NpMn2 (Fd-3m): theory against experiment

Volume
- calculated, r²SCAN: 17.24 Å³/atom
- lab: 15.75 Å³/atom (diffraction)

Net moment
- calculated, r²SCAN: 0.62 μB/atom
- lab: 0.133 μB (saturation moment per atom, Laves phase, polycrystal, 5 K, extrapolated to saturation)
- lab: 0.13 μB (saturation moment per atom, cubic Laves phase (MgCu2 type), magnetization)